Simulation summary

Mg2GeSn (I4/mmm) | DFT (LDA) (remark: without LO-TO splitting) | highest optical phonon frequency at Γ: 223 cm-1
AgIn₂AsSe₂ (I4̄m2, no. 119) | PET-OMAD-S (machine-learned potential) (remark: without LO-TO splitting) | highest optical phonon frequency at Γ: 215 cm-1
WNi₂ (Immm, no. 71), -2% biaxial strain parallel to (001) | DFT-HSE06 (remark: without LO-TO splitting) | highest optical phonon frequency at Γ: 292 cm-1
HgCd₃Se₂Te₂ (Cmm2, no. 35) | PET-OMAD-S (machine-learned potential) (remark: without LO-TO splitting) | highest optical phonon frequency at Γ: 174 cm-1
MgBeSn₂P₂As₂ (P1, no. 1), +2% biaxial strain parallel to (001) | DFT-PBEsol (remark: without LO-TO splitting) | highest optical phonon frequency at Γ: 519 cm-1
TaRuCo (P6₃/mmc, no. 194) | PET-OMat-S (machine-learned potential) (remark: without LO-TO splitting) | highest optical phonon frequency at Γ: 244 cm-1
WRh₃ (I4/mmm, no. 139), under 5 GPa | MACE-MPA-0 (machine-learned potential) (remark: without LO-TO splitting) | highest optical phonon frequency at Γ: 202 cm-1
Ag₂ZnIn (Cmmm, no. 65) | DFT-HSE06 (remark: without LO-TO splitting) | highest optical phonon frequency at Γ: 163 cm-1
Hg₂SeTe (R3m, no. 160), +4.5% (112̄0) biaxial strain, out-of-plane dimension fixed | DFT-r2SCAN (remark: without LO-TO splitting) | highest optical phonon frequency at Γ: 145 cm-1
Rb₂TiCl₆ (P3̄m1, no. 164) | DFT-PBEsol (remark: without LO-TO splitting) | highest optical phonon frequency at Γ: 324 cm-1
La₂Pt₂SbP (P3m1, no. 156) | DFT-PBEsol (remark: without LO-TO splitting) | highest optical phonon frequency at Γ: 222 cm-1
ScCuSSe (P3m1, no. 156) | PET-OMat-S+D3(BJ) (machine-learned potential) (remark: without LO-TO splitting) | highest optical phonon frequency at Γ: 365 cm-1
Ta3W4Nb (Pmm2) | DFT-PBEsol (remark: without LO-TO splitting) | highest optical phonon frequency at Γ: 262 cm-1
Ba₄PtP (P2/m, no. 10), -1% biaxial strain parallel to (010) | DFT-HSE06 (remark: without LO-TO splitting) | highest optical phonon frequency at Γ: 209 cm-1
H₃F₂ (P1, no. 1), under 6 GPa | DFT (LDA) (remark: without LO-TO splitting) | highest optical phonon frequency at Γ: 4105 cm-1
SrAg2Y (Fm-3m) | DFT (LDA) (remark: without LO-TO splitting) | highest optical phonon frequency at Γ: 148 cm-1
chalcopyrite CuAlTe₂, -2.4% biaxial strain parallel to (001) | PBEsol+D3 (remark: without LO-TO splitting) | highest optical phonon frequency at Γ: 349 cm-1
L12 TaCo3 (Pm-3m) | DFT-r2SCAN (remark: without LO-TO splitting) | highest optical phonon frequency at Γ: 277 cm-1
Sn₅SSe₂Te₂ (R3m, no. 160), lattice fixed to that of Pb₅SSe₂Te₂ | DFT-r2SCAN (remark: without LO-TO splitting) | highest optical phonon frequency at Γ: 187 cm-1
LiAlS₂ (R3̄m, no. 166) | DFT-PBEsol (remark: without LO-TO splitting) | highest optical phonon frequency at Γ: 600 cm-1
NbW₄Mo (C2/m, no. 12), under 6 GPa | DFT-r2SCAN (remark: without LO-TO splitting) | highest optical phonon frequency at Γ: 282 cm-1
Al3N2Sb (P3m1) | PET-OMAD-S (machine-learned potential) (remark: without LO-TO splitting) | highest optical phonon frequency at Γ: 703 cm-1
Ga2BAlN3As (Pm) | DFT-r2SCAN (remark: without LO-TO splitting) | highest optical phonon frequency at Γ: 858 cm-1
GeSe (Pmn2₁, no. 31) | rVV10 (remark: without LO-TO splitting) | highest optical phonon frequency at Γ: 160 cm-1 [experiment: GeSe (gamma, hexagonal layered, P63mc): highest zone-centre phonon 269 cm⁻¹ (Raman spectroscopy)]